Computed values

Hf₂Zr₂CN₃ in R3m, uniaxial strain ε = +2% along [0001]; PET-OMat-S (machine-learned potential); strain-induced change in total energy 4.692 meV per atom; stress along the uniaxial loading direction (positive for tension) 6.270 GPa
Ga3AlO6 in R3; DFT (PBEsol); computed VBM–CBM gap 2.96 eV; vs expt.: Al0.5Ga1.5O3 (alloy, monoclinic beta, C2/m): band gap = 5.15 eV (film, XPS energy loss onset)
SnZnS2 in P-6m2, on the lattice of PbZnS2; rVV10 (remark: doubtful); directionally averaged hole effective mass (harmonic mean) 0.821 m_0
Ir2Ni2SiGe3 in Pm; AM05; V/N 13.9 Å³/atom
ScTaO₄ in P-4m2; HSEsol; computed VBM–CBM gap 4.01 eV
C15 ThRu₂; PET-OMat-S (machine-learned potential); V/N 18.8 Å³/atom; vs expt.: volume = 18.67 Å³/atom (diffraction)
Y₄Mn₉O₁₇ in P1; r2SCAN meta-GGA; magnetic moment 0.17 μB per atom
Ba₂TiTaO₆ in P4/mmm; DFT (PBE); lowest zone-center optical phonon frequency (negative if imaginary) 100.1 1/cm
LuScO₃ in P3m1; DFT (PBE); computed minimum direct energy gap 4.051 eV
Ba₄Ni₆WO₁₆ in I-4m2; PBE+U; maximum local spin moment 2.040 μ_B
GeSSe, two-dimensional structure, in the unit cell of SnSSe; r2SCAN meta-GGA (remark: doubtful); E_vac − E_VBM 7.04 eV
WMoN2 in P3m1; r2SCAN meta-GGA; electronic density of states near the Fermi level (within about 0.2 eV) 0.323 states/eV per atom
L21 NbFe₂Al; optB86b-vdW; computed VBM–CBM gap 0.25 eV
CSi7 in Pm; MACE-MPA-0 (machine-learned potential); V/N 17.5 Å³/atom
AgCuS in Cmcm, uniaxial strain ε = +2.4% along [100]; HSEsol; computed VBM–CBM gap 1.36 eV; vs expt.: unstrained AgCuS (room-temperature orthorhombic (beta), Cmc21): band gap = 0.9 eV (optical diffuse reflectance)
FeCoNi in P3m1; r2SCAN meta-GGA; magnetic moment 1.74 μB per atom; vs expt.: Fe0.333Co0.333Ni0.333 (alloy, Fm-3m): saturation moment per atom = 1.702 μB (5 K, SQUID magnetometry)